DFT results

PBE+U predicts that AgVF₅ (Pnma, no. 62) has a net magnetization of 0.00 μ_B/atom. MACE-MPA-0 (machine-learned potential) gives Lu₂CdS₄ thiospinel (biaxial ε_∥ = -0.8%, (001) plane) a volume of 24.5 Å3/atom. Measurements on unstrained Lu2CdS4 (Fd-3m) find a volume of 23.41 Å³/atom (diffraction). DFT (PBE) gives LaAlO₃ (LAO) (I4/mcm, no. 140) (uniaxially strained by +3% along [001]) an E_strained − E_unstrained of 6.873 meV/atom and a σ (uniaxial, tension positive) of 6.632 GPa. DFT (PBE) predicts that Co₃Pd₂Ni₃ (Pm, no. 6) has a smallest first-neighbour distance of nickel of 2.448 Å and a longest Ni–neighbour distance in the first coordination sphere of 2.678 Å. revTPSS gives CoNiB₂ (Pmn2₁, no. 31) (remark: doubtful: it includes the strain energy of another functional's geometry) an E_form of -0.38 eV atom⁻¹. DFT (PBEsol) predicts that Sc₂GaAlO₆ (P6̄m2, no. 187) has a theoretical E_g^dir of 3.374 eV. DFT (PBE) predicts that TiWCN (P3, no. 143) (at 2.5 GPa) has a cell parameter a of 5.135 Å, a unit cell dimension c of 5.696 Å, a density ρ of 9.870 g/cc, a mean nearest-neighbour distance of 2.039 Å, a smallest first-neighbour distance of titanium of 2.130 Å and a longest Ti–neighbour distance in the first coordination sphere of 2.164 Å. DFT (PBEsol) gives Hg₅Se₄Te (I4̄m2, no. 119) (uniaxially strained by +1% along [100]) a theoretical VBM–CBM gap of 0.00 eV. DFT (r2SCAN) gives CuZn₂GaSe₄ (R3m, no. 160) (biaxial ε_∥ = -1%, (0001) plane) a cell parameter a of 3.975 Å, a unit cell dimension c of 39.30 Å, a density ρ of 5.372 g/cc, a mean nearest-neighbour distance of 2.400 Å, a smallest first-neighbour distance of selenium of 2.336 Å and a longest Se–neighbour distance in the first coordination sphere of 2.627 Å. DFT (PBEsol) predicts that TiSiGe (C2/m, no. 12) (biaxial ε_∥ = +2.4%, (001) plane) has an electronic density of states near the Fermi level (within about 0.4 eV) of 0.374 states/eV per atom, an E_strained − E_unstrained of 11.70 meV/atom and an average in-plane stress (tensile positive) of 5.370 GPa. DFT (r2SCAN) gives LaRhGe₃ (I4mm, no. 107) (biaxial ε_∥ = +1.5%, (110) plane) an electronic density of states near the Fermi level (within about 0.2 eV) of 0.302 states/eV per atom, an E_strained − E_unstrained of 4.752 meV/atom and an average in-plane stress (tensile positive) of 2.677 GPa. DFT (LDA) gives Mg₂Bi (P6/mmm, no. 191) an E_form of 0.02 eV atom⁻¹. DFT (LDA) gives NbN (Fm-3m) an electronic density of states near the Fermi level (within about 0.2 eV) of 0.495 states/eV per atom, a Fermi-surface average of v_F of 8.235 10⁵ m/s and a relative energy vs. the I41md polymorph of 166.3 meV/atom. DFT (PBEsol) predicts that VNbO₄ (Cmmm, no. 65) (biaxial ε_∥ = +3%, (010) plane) has a net magnetization of 0.32 μ_B/atom. DFT (PBEsol) gives ZrPdSn (F4̄3m, no. 216) (biaxial ε_∥ = -0.75%, (111) plane) an E_strained − E_unstrained of 1.871 meV/atom and an average in-plane stress (tensile positive) of -1.862 GPa. r2SCAN+D3(BJ)-ATM predicts that CaZnO2 (R3m) (R3m order with 38% unlike pairs) (remark: doubtful) has a hole effective mass m_h* harmonically averaged over directions of 1.273 mₑ.